DFT results

* CsCoS2 (Immm): DFT (r2SCAN) net magnetization 0.93 μB per atom
* Si-III, [001] axis strained by +3.6%, remaining dimensions unchanged: WC calculated band-gap energy 0.00 eV [experiment: unstrained Si (Ia-3): band gap = 0.03 eV (far-infrared transmission)]
* monoclinic HgFe4Mn3O12 (C2/m, monoclinic): DFT (r2SCAN) largest local spin magnetic moment μ_spin 3.980 μB
* hexagonal Au15Pt (P-6m2, hexagonal): SevenNet-l3i5 (machine-learned potential) isotropic shear modulus μ (Hill approximation) 19.37 GPa, Young's modulus (Voigt–Reuss–Hill average) 55.65 GPa, second-order elastic constant C11 183.2 GPa, second-order elastic constant C12 138.5 GPa, second-order elastic constant C13 129.9 GPa, second-order elastic constant C33 161.0 GPa
* monoclinic Al2B4As3PSb2 (Cm, monoclinic), uniaxial [010] strain of -1.5%: DFT (r2SCAN) effective mass of electrons 0.30 m_e
* cubic Nb4NaK3O12 (Im-3m, cubic), (111) in-plane biaxial strain of -3.6%: DFT (PBEsol) average volume per atom 12.1 A^3/atom
* cubic AuCr3 (Pm-3n, cubic): DFT (PBEsol) softest optical mode frequency at q = 0 (negative if unstable) 68.21 cm^-1
* cubic AlZr3C (Pm-3m, cubic), (001) in-plane biaxial strain of +1%: DFT (r2SCAN) mean density of states in a window of roughly ±0.2 eV centred on E_F 0.440 states/eV per atom, strain energy per atom 3.644 meV/atom, mean in-plane normal stress in the tension-positive convention 3.090 GPa
* Ta3Co2Mo4 (P-3m1): optB88-vdW mean density of states in a window of roughly ±0.2 eV centred on E_F 1.049 states/eV per atom, spin polarisation of the electronic states near the Fermi level 9.91 %, largest local spin magnetic moment μ_spin 1.222 μB
* monoclinic KRbS5 (Cm, monoclinic): DFT (PBEsol) effective mass of electrons 0.95 m_e
* orthorhombic BiMn3 (Cmcm, orthorhombic): DFT (PBEsol) ΔH_f 0.21 eV/atom
* trigonal Ni2Fe (P-3m1, trigonal): EAM (force field) isotropic shear modulus μ (Hill approximation) 63.41 GPa, Young's modulus (Voigt–Reuss–Hill average) 167.4 GPa, second-order elastic constant C11 281.2 GPa, second-order elastic constant C12 108.4 GPa, second-order elastic constant C13 76.33 GPa, second-order elastic constant C33 307.6 GPa
* monoclinic Cu4Mg2SiGeS6Se2 (Cm, monoclinic): WC m_h* (harmonic average over directions) 0.489 m_e
* monoclinic Zn3Hg2MgCaS7 (Cm, monoclinic), at p = 1.5 GPa: PET-MAD-S 1.6 (machine-learned potential) average volume per atom 22.6 A^3/atom
* monoclinic Ta3NbC2 (C2/m, monoclinic): PET-MAD-S 1.6 (machine-learned potential) incompressibility 241 GPa
* cubic HgIr7 (Fm-3m, cubic), (111) in-plane biaxial strain of -1%: DFT (r2SCAN) length of lattice vector a 7.786 Å, density ρ 21.76 g/cm3, nearest-neighbor distance averaged over all atoms 2.737 Å, minimum first-shell coordination distance d_min of Hg 2.737 Å, maximum first-shell bond length around mercury 2.768 Å, ε_⊥ (normal to the (111) plane) 0.695 %
* anti-Ruddlesden–Popper Bi2Ca4O, (100) in-plane biaxial strain of +1.5%: DFT (PBEsol) average volume per atom 26.4 A^3/atom
* monoclinic WMoV4Ti2C4 (Cm, monoclinic): hybrid DFT (HSE06) ΔH_f -0.58 eV/atom
* InGa3AlSb5 (Cm): LAK effective mass of electrons 0.04 m_e
* hexagonal Au4PtSr (P-6m2, hexagonal), cell parameters taken from SrPtCu4: DFT-LDA mean density of states in a window of roughly ±0.2 eV centred on E_F 0.178 states/eV per atom
* Pd6NiAg (P4/mmm), +1% uniaxial strain along [001]: MACE-MPA-0 (machine-learned potential) average volume per atom 15.3 A^3/atom
* orthorhombic C2Cl4N3P (Cmcm, orthorhombic), (010) in-plane biaxial strain of -1.5%: HSE06+D3 calculated band-gap energy 4.95 eV
* cubic BiRuTi6 (Pm-3, cubic), at p = 6 GPa: hybrid DFT (HSE06) average volume per atom 16.2 A^3/atom
* hexagonal GaW3C2 (P6_3/mmc, hexagonal), (0001) in-plane biaxial strain of -2.4%: DFT-LDA average volume per atom 11.8 A^3/atom